* SnCuLa (P63/mmc, No. 194): r2SCAN magnetic moment per atom 0.00 μB/atom
* KRbO (Pnma, No. 62): DD-r²SCANH with spin-orbit coupling calculated VBM–CBM gap 5.14 eV
* Mn2Co4SnSb (P4/mmm): r2SCAN site magnetic moment (max.) 3.49 Bohr magnetons, magnetisation μ_0M 1.22 T, abs(P(E_F)) 81 %, ferromagnetic stabilization energy relative to the lowest competing magnetic order 166 meV per magnetic atom [experiment: Co2MnSn0.5Sb0.5 (alloy, Fm-3m): saturation moment per atom 1.315 μB (5 K, SQUID)]
* FeMnTeO6 (Pc, No. 7): r²SCAN+U D_calc 5.71 g cm⁻³
* BeZnGe2N4 (P-42m, No. 111): r²SCAN+rVV10 average volume per atom 10.2 A^3/atom
* PtTaSi (P21/m, No. 11): PBE magnetic moment per atom 0.00 μB/atom
* CeLiCs2Br6 elpasolite: r²SCAN+rVV10 (remark: the magnetic order is undecided) site magnetic moment (max.) 1.00 Bohr magnetons, magnetisation μ_0M 0.03 T, ferromagnetic stabilization energy relative to the lowest competing magnetic order 0.0 meV per magnetic atom
* Rh5MnTi2B2 (P4/mbm, No. 127): r2SCAN (remark: the magnetic order is undecided) magnetic moment per atom 0.44 μB/atom
* PuLuBa2O6 (C2/m, No. 12): r2SCAN average volume per atom 15.9 A^3/atom
* monoclinic MoRb2O4: G0W0 with the Bethe-Salpeter equation (from r²SCAN) lowest direct excitonic transition energy from G₀W₀ and the Bethe–Salpeter equation 4.70 eV, calculated E_b of the optical-gap exciton 2.92 eV
* Lu4O4TeSe (P-3m1, No. 164): rev-vdW-DF2 average volume per atom 17.1 A^3/atom
* S3O3F10 (P1, No. 1): r²SCAN+D4 average volume per atom 13.4 A^3/atom
* FeLi2F6 (P42/mnm, No. 136): r²SCAN+U mean discharge potential against lithium with a lower cut-off of 1.5 V 3.64 V, Li storage capacity down to 1.5 V 584 mAh/g, volume change on Li uptake down to 1.5 V 14 %
* Rb4N8Br2 (Amm2, No. 38): r²SCAN+rVV10 calculated VBM–CBM gap 3.87 eV
* AgLu5Se8 (C2/m, No. 12): r²SCAN+rVV10 average volume per atom 25.4 A^3/atom
* TeO2 (Pmc21, No. 26): HSE06 calculated VBM–CBM gap 4.50 eV [experiment: TeO2 (amorphous): optical gap 3.79 eV (bulk glass)]